First-principles data

Calculations on C14 ScOs₂ with optB86b-vdW yield an Os spin magnetic moment ms of 0.00 Bohr magnetons.
Calculations on cubic cesium osmium oxide (CsOs₂O₆) in Fd3̄m, cubic with AM05 yield an Os spin magnetic moment ms of 0.00 Bohr magnetons.
With HSE06+D3, we obtain for C14 YOs₂ an Os spin magnetic moment ms of 0.18 Bohr magnetons.
With SCAN, we obtain for hexagonal intermetallic LaOs₂ in P6₃/mmc, hexagonal an Os spin magnetic moment ms of 0.00 Bohr magnetons.
With revPBE, we obtain for rhombohedral lithium calcium osmium oxide (LiCa₃OsO₆) in R3̄c, rhombohedral an Os spin magnetic moment ms of 1.28 Bohr magnetons. In experiments on it, the ordered moment is 2.2 μB (for Os, neutron powder diffraction).